Simulation summary

Calculations on tetragonal VAgYO4 (P4/nmm) with r2SCAN yield a largest spin moment on one atom of 0.290 μB.
With PBE+U, we obtain for Y3MnO6 (Cmc21) a formation energy of -3.46 eV per atom.
Calculations on HfSiO4 (Cmmm) with GW (G0W0 from PBE) yield a calculated smallest direct gap of 3.687 eV.
With EAM (force field), we obtain for orthorhombic Ni2Pd3CoFe2 (Pmmm) a bulk modulus of 161 GPa.
Calculations on 3C-SiC (F-43m) (+1% equibiaxial strain in (111)) with PBEsol yield a calculated band gap of 1.17 eV. When unstrained SiC (3C, F-43m) is measured, the band gap is 2.39 eV.
With r2SCAN, we obtain for sillimanite (Al2SiO5) (+1.6% equibiaxial strain in (100)) a calculated band gap of 5.78 eV. Measurements on unstrained Al2SiO5 (Pnma) find a band gap of 9.1 eV (single crystal, XPS valence edge plus core-level electron energy loss onset).
With PBEsol, we obtain for tetragonal NbKO3 (-1.5% [110] uniaxial strain) (remark: doubtful) a hole mass (harmonic mean over directions) of 1.464 m_e.
With HSEsol, we obtain for TiMn2NbO8 (Cmmm) (remark: not the ground state) a calculated band gap of 0.00 eV.
With MACE-MPA-0 (machine-learned potential), we obtain for orthorhombic CrTaH (Amm2) a volume of 10.6 Å³ per atom.
With PBEsol, we obtain for a two-dimensional crystal of HfWTe4 a calculated band gap of 0.00 eV.
Calculations on willemite-II Si3N4 with PBE yield a volume of 9.8 Å³ per atom. In the lab, Si3N4 (P63/m) shows a volume of 10.40 Å³/atom (295 K, diffraction).
With PBEsol, we obtain for anatase-type ZrO2 (I41/amd) (+3% (001) biaxial strain, out-of-plane dimension fixed) a lowest optical phonon at the zone centre (negative if imaginary) of 126.0 cm⁻¹, a mean electronic relative permittivity of 4.503, a long-wavelength refractive index (mean over directions) of 2.122 and a birefringence (extraordinary less ordinary index) of -0.028. Experimentally, unstrained ZrO2 (baddeleyite, P21/c) has a size of the birefringence of 0.07 (greatest minus least index). Experimentally, unstrained ZrO2 (phase not stated) has an electronic permittivity of 4.8 (refractive index squared) and a refractive index of 2.05.
Calculations on tetragonal V3Sr2CsO10 (P4/mmm) with PBE+U yield a volume of 13.7 Å³ per atom.
Calculations on rhombohedral Cu3TeS3Cl (R3m) (-0.8% equibiaxial strain in (0001)) with SevenNet-0 (machine-learned potential) yield an energy relative to the unstrained cell of 0.512 meV/atom and a mean in-plane stress, positive in tension of -0.474 GPa.
With PBE, we obtain for In3GaO6 (R-3) an energy relative to the R3 order of 6.103 meV/atom.
Calculations on orthorhombic ZrSrO3 (Imma) (+2.4% [010]/[001] shear strain) with PBEsol yield an energy relative to the unstrained cell of 1.904 meV/atom and a shear stress of 1.859 GPa.
With PBE, we obtain for α-quartz SiO2 (P3221) (-1.5% biaxial strain in the (0001) plane) an energy relative to the unstrained cell of 1.988 meV/atom and a mean in-plane stress, positive in tension of -1.220 GPa.
Calculations on CdZn2Te3 (C2221) (+2.25% biaxial strain in the (100) plane) with GLLB-SC yield an electron effective mass of 0.09 electron masses.
With GFN1-xTB (tight binding), we obtain for trigonal AlIn2P2As (P3m1) a volume of 24.5 Å³ per atom.
Calculations on tetragonal PdNiMn2 (P4/mmm) with LDA (VWN) yield a density of states within about 0.4 eV of the Fermi level of 0.767 states/eV per atom and a largest spin moment on one atom of 3.335 μB.
With HSE06, we obtain for MnSe (R-3m) (at 6 GPa) a calculated band gap of 2.23 eV. Measurements on MnSe (NaCl type, Fm-3m) at ambient pressure find a band gap of 2.5 eV.
Calculations on tetragonal ZrPCl (P-4m2) (P = 0.5 GPa) with LDA yield a hole mass (harmonic mean over directions) of 0.933 m_e.
With PBE, we obtain for orthorhombic Sn2NiCu4Ag (Amm2) (+0.5% equibiaxial strain in (100)) a density of states within about 0.2 eV of the Fermi level of 0.388 states/eV per atom.
Calculations on hexagonal TaP (P-6m2) with PW91 yield a density of states within about 0.2 eV of the Fermi level of 0.147 states/eV per atom.
Calculations on trigonal Sn3ZrSe8 (P-3m1) (-1.5% equibiaxial strain in (0001)) with rVV10 yield a lattice constant a of 3.842 Å, a lattice constant c of 24.78 Å, a density of 5.656 g/cm³, a mean distance to the nearest neighbour of 2.750 Å, a shortest distance from Se to its first shell of neighbours of 2.729 Å and a longest distance from Se to its first shell of neighbours of 2.758 Å.
With PET-OMat-S+D3(BJ) (machine-learned potential), we obtain for trigonal SnTiS3Se (P3m1) an elastic constant C44 of 7.67 GPa.
With revPBE, we obtain for rock-salt ZrN an elastic constant C44 of 119.1 GPa, a Poisson's ratio (Hill average) of 0.246, a longitudinal speed of sound in a polycrystal of 7.843 km/s, a transverse speed of sound in a polycrystal of 4.550 km/s and an elastic Debye temperature of 651.7 K. When it is measured, the C44 is 138 GPa (rock salt), the Poisson's ratio is 0.25 and the Debye temperature is 515 K (calorimetric).
With PBE, we obtain for rock-salt LaTe a mean distance to the nearest neighbour of 3.242 Å, a lattice constant a of 6.484 Å and a mean distance from the La site to its 6 nearest neighbours of 3.242 Å. Experimentally, it has a = 6.41 Å (rock-salt).
With PET-OMat-S (machine-learned potential), we obtain for rhombohedral AlGa5N6 (R3) (+1% [0001] uniaxial strain) a volume of 11.6 Å³ per atom.
Calculations on TiPtSi (F-43m) with PBE yield a volume of 17.1 Å³ per atom.
Calculations on tetragonal AlInP2 (P-4m2) (-1.5% (001) biaxial strain, out-of-plane dimension fixed) with PBEsol yield a lowest optical phonon at the zone centre (negative if imaginary) of 89.44 cm⁻¹ and a mean electronic relative permittivity of 9.402.
Calculations on GaInO3 (R-3c) with HSE06@PBE yield a calculated band gap of 2.69 eV. As measured, GaInO3 (β-Ga2O3 type, C2/m) has a band gap of 3.3 eV (approximate).